According to GGA-PBE, a free-standing 2D crystal of ordered GaTe0.25Se0.25S0.5 (remark: doubtful) has an EA of 3.90 eV.
At the PBE+D3 level, a neutral Al interstitial (Al_i) in ordered AlSe0.75S0.25 [P3m1, No. 156] (32-atom cell, chemical potentials of the pure elements) (remark: doubtful: it includes the strain energy of another functional's geometry) shows a ΔEf of 2.10 eV.
At the GGA-PBEsol level, the (0001) surface of 4H-Ag [P63/mmc] (11.7 Å film) shows a mean nearest-neighbor separation of 2.860 Å, an extent of the slab's atomic coordinates along the surface normal of 9.327 Å and a separation of the closest pair of atoms of 2.859 Å.
At the GGA-PBE level, PbGe(110) [F-43m, No. 216] (9.1 Å thick film) shows a work function of 4.31 eV.
According to PBEsol+D3(BJ), the (100) surface of monoclinic InGaO3 [C2/m] (6.5 Å film) has an EA of 5.03 eV.
At the LDA level, a sheet of HfTe2 [P-3m1] (4 layers) shows a cleaving energy of 0.33 J/m².
According to PBE0@PBE, a (11-20)-oriented slab of ordered Hg0.4Zn0.6S (thickness ≈ 8 Å, indices referred to the ordered cell, Te substituted for the outermost S) has a theoretical minimum direct energy gap of 3.076 eV.
At the rev-vdW-DF2 level, PtIrSi2 [P2_1/m, No. 11] shows a N(E) within ~0.4 eV of EF of 0.164 states/eV per atom.
At the GGA-PBEsol level, NiPt [R-3m] shows a lattice constant a of 2.679 Å, a c-axis length of 12.55 Å, a D_calc of 16.20 g/cc, a mean nearest-neighbor separation of 2.602 Å and a separation of the closest pair of atoms of 2.602 Å.
According to PET-OMAD-S (machine-learned potential), Hg substituting for In (site 1 of 4) in In4AlAsSb4 [Cm] (1 in 12) has a substitution energy E_sub of 0.69 eV.
According to r²SCAN, K4ZnP2 [R-3m] has an average volume per atom of 34.2 Å³ per atom. As measured, it has a volume of 34.53 Å³/atom (diffraction).
At the GGA-PBE level, a free-standing 2D crystal of SnTiSe4 [P2/m, No. 10] (4L) shows a theoretical band gap of 0.00 eV.
At the GGA-PBE level, AlSc2Y2N5 [R3m, No. 160] (remark: doubtful: it includes the strain energy of another functional's geometry) shows a formation energy of -1.56 eV atom⁻¹.
At the r²SCAN level, a neutral Ti monovacancy (V_Ti) in AlNbTiC [P-3m1, No. 164] (32-atom cell, chemical potentials of the pure elements) shows a ΔEf of 5.92 eV.
At the AM05 level, NiPdSi2(010) [Pmn2_1, No. 31] (10.7 Å thick film) (remark: doubtful: it includes the strain energy of another functional's geometry) shows a surface energy σ of 1.98 J/m².
At the r²SCAN+D3(BJ) level, a sheet of NbOI2 [C2] (2 layers) shows an EA of 4.36 eV.
According to GGA-PBE, a free-standing 2D crystal of B4P3N has a valence band maximum below the vacuum level of 5.26 eV.
According to LDA, NbP [I4_1md, No. 109] has an average volume per atom of 15.3 Å³ per atom.
At the HSE03 level, a N-for-C substitution (N_C) (site 2 of 2) in 4H-SiC (substituted fraction x = 1/16) shows a theoretical widest band gap in the vicinity of the Fermi level of 2.057 eV and a theoretical HOMO-LUMO energy gap ΔEHL of 0.000 eV. In experiments on undoped SiC (4H, P63mc), the band gap is 3.2 eV (scanning tunnelling spectroscopy).
According to GGA-PBE, a S-for-N substitution (S_N) (site 2 of 3) in B2NP [Cm, No. 8] (substituted fraction x = 1/6) has a lattice constant a of 15.26 Å, a length of lattice vector b of 2.979 Å, a c-axis length of 5.140 Å, a ⟨dNN⟩ (dopant site, 4-fold coordination) of 1.944 Å and a volume change per atom of 5.324 %.
According to vdW-DF-cx, AuNa2(101) [I4/mcm, No. 140] (10.9 Å thick film) has a N(E) within ~0.2 eV of EF of 0.298 states/eV per atom.
According to vdW-DF-cx, a neutral Se interstitial (Se_i) in SnTaZrSe6 [P3m1, No. 156] (36-site supercell) has a N(E) within ~0.4 eV of EF of 0.283 states/eV per atom.
At the HSEsol level, ordered In0.4Ga0.4Al0.2P(11-20) [R3m, No. 160] (7.9 Å thick film) shows a theoretical band gap of 1.97 eV.
According to GGA-PBEsol, InGa2P3 [P3m1] has an average volume per atom of 21.8 Å³ per atom.